LiNO3 in R-3c, #167 (uniaxial strain ∥ [11-20]: +1%, transverse dimensions constant) was studied in GGA-PBEsol, where its lowest zone-centre optic mode frequency (negative when imaginary) equals 126.9 cm-1, its mean clamped-ion dielectric constant equals 2.700 and its orientationally averaged refractive index in the long-wavelength limit equals 1.643. When unstrained LiNO3 (R-3c) is measured, the refractive index is 1.735 (at 589 nm, in the basal plane).

Within rigid-ion Morse (force field), Ni4TiSiO8 in F-43m, #216 (uniaxial strain ε = +1.6% along [001]) is found to have an energy relative to the unstrained structure of 1.369 meV atom⁻¹ and an axial stress under uniaxial loading (tensile positive) of 2.685 GPa.

Within GGA-PBE, Ti2TaVSi4 in Pmm2, #25 (+1.5% biaxial strain parallel to (001)) is found to have a unit-cell edge length a of 2.970 angstrom, a unit-cell parameter b of 8.346 angstrom, a unit-cell edge length c of 4.846 angstrom, a crystallographic density D_x of 6.084 g/cm³, an average nearest-neighbor distance ⟨d_NN⟩ of 2.642 angstrom and a shortest Ti nearest-neighbour distance of 2.650 angstrom.

A free-standing 2D crystal of TaWTe4 (isotropic in-plane strain of +3%) was studied in r²SCAN, where its work function equals 5.01 eV.

Within MACE-MPA-0 (machine-learned potential), SrB6 in Pm-3m, #221 (in the LaB6 lattice) is found to have a G_VRH of 90.55 GPa, a VRH Young's modulus of 228.9 GPa, a C11 of 366.0 GPa, a C12 of 59.46 GPa, a C44 of 62.74 GPa and a Poisson's ratio (Voigt–Reuss–Hill average) of 0.264.

Within PBE+U, CaV2O5 in Pmmn, #59 is found to have a formation energy of -2.81 eV per atom.

Ti4CN3 in Pm-3m (+0.5% uniaxial strain along [110]) was studied in GGA-PBEsol, where its crystallographic density D_x equals 5.392 g/cm³, its average nearest-neighbor distance ⟨d_NN⟩ equals 2.110 angstrom, its shortest C nearest-neighbour distance equals 2.110 angstrom, its longest C–neighbour distance in the first coordination sphere equals 2.116 angstrom and its mean transverse normal strain equals -0.110 %.

Within GGA-PBEsol, Pb3HfZr2O9 in Cmmm, #65 (remark: doubtful) is found to have an average electron effective mass of 0.29 mₑ.

Within GGA-PBEsol, a free-standing 2D crystal of CuSnO2 is found to have a unit-cell edge length a of 3.782 angstrom, an average nearest-neighbor distance ⟨d_NN⟩ of 1.998 angstrom and a thickness d from the bottommost to the topmost atom of 1.517 angstrom.

Within PBE+D3(BJ), NaSH in Pbcm, #57 is found to have a V/N of 16.2 A^3/atom.

HfNb3Si3Ge in Pm, #6 (uniaxial strain ε = +0.5% along [010]) was studied in GGA-PBE, where its V/N equals 16.3 A^3/atom.

HfSnGe4Si2O16 in Cm (-3% biaxial strain in the (100) plane, other dimensions held) was studied in r²SCAN, where its energy relative to the unstrained structure equals 43.30 meV atom⁻¹ and its average in-plane stress (σ_xx + σ_yy)/2 (tensile > 0) equals -24.82 GPa.

Within GGA-PBE, CuAu-ordered Al0.5In0.5As in P-4m2, #115 (uniaxial strain ε = +0.8% along [110]) is found to have a V/N of 26.5 A^3/atom.

Within PET-OMat-S (machine-learned potential), orthorhombic NiGe (uniaxial strain ε = -2.25% along [100]) is found to have an energy relative to the unstrained structure of 1.328 meV atom⁻¹ and an axial stress under uniaxial loading (tensile positive) of -1.419 GPa.

Within DFT-LDA, Ti2N2O in Cmc21, #36 (uniaxial strain ε = +1.5% along [100]) is found to have a V/N of 15.9 A^3/atom.

Within GGA-PBEsol, HfZr2CN2 in C2/m, #12 (under biaxial strain of +1% in the (001) plane, other dimensions fixed) is found to have an average nearest-neighbor distance ⟨d_NN⟩ of 2.278 angstrom, a shortest Hf nearest-neighbour distance of 2.257 angstrom and a longest Hf–neighbour distance in the first coordination sphere of 2.316 angstrom.

Within HSEsol, a free-standing 2D crystal of Sb2Se2Te is found to have a VBM depth below vacuum of 5.80 eV.

Nb3TaC3Si in P3m1, #156 was studied in MACE-MPA-0 (machine-learned potential), where its formation energy equals -0.58 eV per atom.

Within r²SCAN, Ba2TiNbO6 in P4/mmm, #123 (external pressure of 2.5 GPa) is found to have an average DOS within approximately ±0.2 eV of the Fermi level of 0.196 states/eV per atom.

Within GGA-PBE, TiSi in Cmmm (-2.4% biaxial strain in the (100) plane) (remark: without LO-TO splitting) is found to have a highest-frequency Γ mode without LO–TO splitting of 372 cm-1.

A-type Lu2O3 in P-3m1 (-1.5% biaxial strain in the (0001) plane) was studied in PET-OMat-S (machine-learned potential) (remark: without LO-TO splitting), where its highest-frequency Γ mode without LO–TO splitting equals 547 cm-1. Experiment gives unstrained Lu2O3 (Ia-3) a highest zone-centre phonon of 612 cm⁻¹ (Raman).

Within GGA-PBEsol, ordered Sn0.125Si0.375Ge0.5 in P3m1, #156 (-1% biaxial strain parallel to (11-20)) is found to have a strain perpendicular to the (11-20) plane of 0.593 %.

Within optB88-vdW, 1T-PtSe2 in P-3m1 (-3% uniaxial strain along [1-100]) (remark: doubtful: it relaxed to a cell whose proportions differ from the given one's by over 8%) is found to have an average DOS within approximately ±0.2 eV of the Fermi level of 0.152 states/eV per atom, an energy relative to the unstrained structure of 6.945 meV atom⁻¹ and an axial stress under uniaxial loading (tensile positive) of -3.363 GPa.

fcc Ru was studied in DFT-LDA, where its average DOS within approximately ±0.2 eV of the Fermi level equals 1.022 states/eV per atom, its mean Fermi velocity ⟨v_F⟩ equals 7.145 10⁵ m/s, its G_VRH equals 208.2 GPa, its VRH Young's modulus equals 522.8 GPa, its C11 equals 541.7 GPa and its C12 equals 264.3 GPa. Experiment gives Ru (P63/mmc) a shear modulus of 172.7 GPa. Experiment gives Ru (hcp, P63/mmc) a Young's modulus of 414 GPa (293 K, static).